| Formula | Symmetry | Case | Method | Remark | Result | experimental value |
|---|---|---|---|---|---|---|
| cubic sodium tetraselenoantimonate | #217 | under biaxial strain of +1.2% in the (001) plane | SevenNet-0 (machine-learned potential) | - | volume 27 Å³/atom | unstrained Na3SbSe4 (I-43m): volume = 26.38 Å³/atom (diffraction) |
| corundum-type Ti2O3 | R-3c | - | GGA-PBEsol | doubtful | density of states within about 0.2 eV of the Fermi level 0.424 states/eV per atom | - |
| 4H-ZnS | P63mc | -2.25% biaxial strain in the (0001) plane | PET-OMat-S (machine-learned potential) | - | volume 20 Å³/atom | unstrained ZnS (4-layer polytype, P63mc): volume = 19.81 Å³/atom (diffraction) |
| Sr2MgReS6 | Fm-3m | started as Fm-3m | GGA-PBE | - | lattice constant a 9.630 Å; density 4.299 g/cm³; mean distance to the nearest neighbour 2.574 Å; shortest distance from Re to another atom 2.352 Å | - |
| GaAlNAs | P3m1 | - | LDA | - | density of states within about 0.2 eV of the Fermi level 0.083 states/eV per atom | - |
| monoclinic iridium nickel silicide (IrNi3Si4) | #6 | under biaxial strain of -1% in the (100) plane | GGA-PBE | - | longest distance from Ir to its first shell of neighbours 2.775 Å; strain normal to the (100) plane 1.031 % | - |
| hexagonal intermetallic YAgMg | #189 | - | GGA-PBEsol | - | density of states within about 0.2 eV of the Fermi level 0.963 states/eV per atom; shear modulus (Hill average) 17.03 GPa; Young's modulus (Hill average) 46.41 GPa; elastic constant C11 78.09 GPa; elastic constant C12 52.77 GPa; elastic constant C13 42.63 GPa | - |
| monoclinic Ge2InSbTe5 | #8 | - | r²SCAN | - | density 5.905 g/cm³; mean distance to the nearest neighbour 2.788 Å; lattice constant a 13.37 Å; lattice constant b 6.063 Å; lattice constant c 9.726 Å; β of the conventional cell 133.3 ° | Ge2InSbTe5 (trigonal, P-3m1): density = 6.4356 g/cm³ (X-ray density from lattice parameters) |
| rhombohedral calcium bismuth tin oxide (CaBi2SnO6) | #148 | (0001) biaxial strain, ε∥ = +1.5%, ε⊥ = 0 | AM05 | doubtful | hole mass (harmonic mean over directions) 4.088 m_e | - |
| trigonal ordered GeS1.5Se0.5 | #156 | - | r2SCAN+rVV10 | doubtful: it includes the strain energy of another functional's geometry | formation energy -0.3 eV/atom | - |
| MgO | P42/mnm | on the lattice of ZnO | PET-MAD-S 1.6 (machine-learned potential) | - | bulk modulus 116 GPa | unstrained MgO (Fm-3m): bulk modulus = 159.9 GPa |
| half-Heusler MnPdSb | #216 | without spin polarization | AM05 | doubtful | density of states within about 0.4 eV of the Fermi level 2.492 states/eV per atom | - |
| orthorhombic platinum gallium antimonide (Pt2GaSb) | #31 | - | SevenNet-0 (machine-learned potential) | - | lowest optical phonon at the zone centre (negative if imaginary) 48.56 cm⁻¹ | - |
| trigonal Sn2S2SeTe | #156 | - | PBE+D3(BJ) | - | density 5.726 g/cm³; mean distance to the nearest neighbour 2.753 Å; lattice constant a 3.763 Å; lattice constant c 12.02 Å; mean distance from the Sn site to its 6 nearest neighbours 2.853 Å | - |
| CuAu | P4/mmm | on the lattice of CuIn | GGA-PBEsol | - | density of states within about 0.2 eV of the Fermi level 0.352 states/eV per atom | - |
| tetragonal hafnium molybdenum niobium nitride (HfMo2Nb2N5) | #107 | - | SCAN | doubtful | density of states within about 0.2 eV of the Fermi level 0.362 states/eV per atom | - |
| L12 Au3Pd | #221 | - | PET-OMAD-S (machine-learned potential) | - | bulk modulus 172 GPa | - |
| trigonal In4Te2SeS | #156 | under biaxial strain of -4.5% in the (0001) plane | LDA | doubtful: the gap is so narrow that the bands may be inverted | hole mass (harmonic mean over directions) 0.238 m_e | - |
| monoclinic SnGeSi2O8 | #6 | under biaxial strain of -1% in the (010) plane | GGA-PBEsol | - | computed smallest direct gap 2.093 eV | - |
| tetragonal ZnSc2SiO6 | #87 | - | LDA | - | electron effective mass 1.33 m_e | - |
| Sc2GaN3 | Immm | +3.6% uniaxial strain along [100] | GGA-PBEsol | - | lowest optical phonon at the zone centre (negative if imaginary) 101.6 cm⁻¹ | - |
| rhombohedral thorium aluminum carbide (ThAl2C) | #166 | - | vdW-DF-cx | - | computed band gap 0.0 eV | - |
| SbNbTe4 | P-6m2 | at 4 GPa | optB88-vdW | - | density of states within about 0.2 eV of the Fermi level 0.796 states/eV per atom | - |
| Au2PbPSb | Amm2 | +1.5% biaxial strain in the (001) plane | SevenNet-l3i5 (machine-learned potential) | - | energy relative to the unstrained cell 0.659 meV/atom; mean in-plane stress, positive in tension 0.234 GPa | - |